Simulation summary

Be1 N2 Si1 in Pbam was studied in DFT (r2SCAN), where its average volume per atom equals 8 A^3/atom. In the lab, Be1 N2 Si1 (Pna21) shows a volume of 8.36 Å³/atom (diffraction).
Within r2SCAN+rVV10, cubic Na3Sb in Fm-3m is found to have a ΔEf of -0.5 eV atom⁻¹. Experiment gives Na3Sb (P63/mmc) a formation enthalpy of -0.5117 eV/atom (298 K).
Within r2SCAN+rVV10, S4 Sn1 Tl2 Zr1 in C2/c is found to have a calculated band-gap energy of 1.0 eV.
Mg2Cd2TeSe3 in C2 was studied in r2SCAN+rVV10, where its calculated lowest direct bandgap equals 1.97 eV.
Ag2 Ni2 Pt4 Ru1 in P-3m1 was studied in DFT (r2SCAN), where its average volume per atom equals 15 A^3/atom.
C6 N22 Si6 Zr21 in P-3m1 was studied in DFT-PBEsol, where its rigidity modulus equals 175 GPa and its elastic modulus (E) equals 427 GPa.
Within r2SCAN+rVV10, Cd1 Ge1 In2 P4 in I-42m is found to have a ΔEf of -0.2 eV atom⁻¹.
Cs1 N36 Nb5 Si18 W4 in P-6 was studied in DFT-PBEsol, where its average volume per atom equals 13 A^3/atom.
Hf1 O8 Zr3 in P1 was studied in DFT (r2SCAN), where its net magnetization equals 0.0 μB/atom.
Within r2SCAN+rVV10, Cs2 Se5 Th2 in Cmc21 is found to have a rigidity modulus of 12 GPa and an elastic modulus (E) of 31 GPa.
The (100) surface of SiO2 in I-42d was studied in DFT (r2SCAN), where its surface energy equals 1.4 J/m². Experimentally, SiO2 (amorphous) has a mean surface energy of 0.259 J/m² (296 K, surface in air, HF solution calorimetry).
Ge1 Li2 Se4 Zn1 in I-4 (start: r²SCAN) was studied in G₀W₀@r2SCAN, where its smallest direct quasiparticle gap from G0W0 on top of r2SCAN equals 3.50 eV and its difference between the direct and fundamental band gaps (G0W0 from r2SCAN) equals 0.04 eV. In experiments on Ge1 Li2 Se4 Zn1 (monoclinic, Pc), the band gap is 1.86 eV.